Calculated properties

rock salt lead selenide (Fm-3m, no. 225)
functional: PBE
calculated minimum direct energy gap: 0.318 eV
experimental value: smallest direct gap = 0.29 eV (rocksalt, 300 K, direct)

ZnSiO3 (zinc metasilicate) (R-3c, no. 167)
functional: PBE
calculated minimum direct energy gap: 2.881 eV

rock salt magnesium sulfide (Fm-3m, no. 225)
functional: GW (G0W0@PBE)
calculated minimum direct energy gap: 5.264 eV

ordered Ge0.75Si0.25 (P3m1, no. 156), biaxial ε_∥ = -4.5%, (0001) plane
functional: PBEsol0
calculated minimum direct energy gap: 1.584 eV

beta-lithium nitride, -3% [1-100] uniaxial strain
functional: GLLB-SC
calculated minimum direct energy gap: 4.315 eV

Mg3Sb2 (magnesium antimonide) (P-3m1, no. 164), biaxial ε_∥ = +1.5%, (0001) plane
functional: LAK
calculated minimum direct energy gap: 1.522 eV

ZnAl2Se4 (zinc aluminum selenide) (Fd-3m, no. 227)
functional: PBEsol
calculated minimum direct energy gap: 1.565 eV
experimental value: ZnAl2Se4 (I-4): band gap = 3.52 eV (at 13 K, by optical spectroscopy, on a single crystal)

wurtzite ZnO (P63mc)
functional: PBEsol
calculated minimum direct energy gap: 0.722 eV
experimental value: band gap = 3.2 eV (300 K)

SiGe (P-6m2), +2.4% biaxial strain in the (0001) plane
functional: GW (G0W0@PBE)
calculated minimum direct energy gap: 0.638 eV

antifluorite lithium sulfide (Fm-3m, no. 225)
functional: HSE06
calculated minimum direct energy gap: 5.465 eV

rhombohedral germanium telluride, biaxial ε_∥ = +1%, (0001) plane
functional: r²SCAN
calculated minimum direct energy gap: 0.831 eV

TiOS (P213), on the lattice of ZrOS
functional: HSE06
calculated minimum direct energy gap: 2.889 eV

marcasite-type RuAs2 (Pnnm)
functional: HSE06
calculated minimum direct energy gap: 1.417 eV

6H-silicon carbide
functional: BLYP
calculated minimum direct energy gap: 3.420 eV
experimental value: SiC (3C, F-43m): smallest direct gap = 6.0 eV (298 K)

rock-salt PbTe (Fm-3m)
functional: PBEsol0
calculated minimum direct energy gap: 1.520 eV
experimental value: smallest direct gap = 0.32 eV (rocksalt, 300 K)

tetragonal PbTiO3 (P4mm), +2% biaxial strain in the (001) plane, other dimensions held
functional: r²SCAN
calculated minimum direct energy gap: 2.758 eV

HfSiC2 (P3m1), +2% uniaxial strain along [1-100]
functional: PBE
calculated minimum direct energy gap: 1.620 eV

chalcopyrite AgGaSe2 (I-42d)
functional: PBEsol
calculated minimum direct energy gap: 0.232 eV
experimental value: band gap = 1.83 eV

Li2ZrN2 (lithium zirconium nitride) (P-3m1, no. 164), +1% [11-20] uniaxial strain
functional: HSE06@PBE
calculated minimum direct energy gap: 3.726 eV

sellaite (magnesium fluoride)
functional: PBE
calculated minimum direct energy gap: 6.845 eV
experimental value: band gap = 12.0 eV

w-indium nitride, biaxial ε_∥ = +4.5%, (0001) plane
functional: r2SCAN0
remark: doubtful: the step to a band edge, which was taken from another method's bands, may not hold here
calculated minimum direct energy gap: 1.303 eV
experimental value: unstrained InN (P63mc): band gap = 0.69 eV

ordered ZnSe0.5Te0.5 (P-4m2, no. 115), +3% [001] uniaxial strain
functional: WC
calculated minimum direct energy gap: 0.781 eV
experimental value: unstrained ZnSe0.5Te0.5 (alloy, F-43m): band gap = 2.12 eV

NaCl-type barium sulfide, at a pressure of 0.5 GPa
functional: PBEsol+SOC
calculated minimum direct energy gap: 2.007 eV
experimental value: BaS (NaCl structure, Fm-3m) at ambient pressure: smallest direct gap = 3.94 eV (2 K, at X)

3C-aluminum nitride
functional: HSE06@PBE
calculated minimum direct energy gap: 5.507 eV
experimental value: AlN (F-43m): smallest direct gap = 5.93 eV (film, spectroscopic ellipsometry)

Sc3InN4 (R-3m)
functional: LDA (VWN)
calculated minimum direct energy gap: 1.550 eV

wurtzite ZnS (P63mc), +3% biaxial strain in the (0001) plane, other dimensions held
functional: GLLB-SC
calculated minimum direct energy gap: 3.506 eV
experimental value: unstrained ZnS (2H, P63mc): band gap = 3.91 eV (2 K, gap at Gamma)

K2S (Fm-3m), +3% uniaxial strain along [111]
functional: HSE06@PBE
calculated minimum direct energy gap: 3.492 eV

rock salt sodium bromide, -2% [001] uniaxial strain
functional: GW (G0W0@LDA)
calculated minimum direct energy gap: 6.579 eV
experimental value: unstrained NaBr (rock-salt, Fm-3m): band gap = 7.5 eV (approximate)

rock salt magnesium selenide (Fm-3m, no. 225), +3% strain along [110], no Poisson relaxation
functional: r²SCAN
calculated minimum direct energy gap: 3.058 eV
experimental value: unstrained MgSe (zinc blende, F-43m): band gap = 4.05 eV (300 K)

alpha-lithium aluminate (R-3m, no. 166)
functional: PBE0@PBE
calculated minimum direct energy gap: 9.146 eV

cuprite (cuprous oxide)
functional: PW91
calculated minimum direct energy gap: 0.582 eV
experimental value: band gap = 2.1 eV (direct)

AlSb (F-43m)
functional: PBEsol
calculated minimum direct energy gap: 1.456 eV
experimental value: smallest direct gap = 2.2 eV (zincblende, 300 K)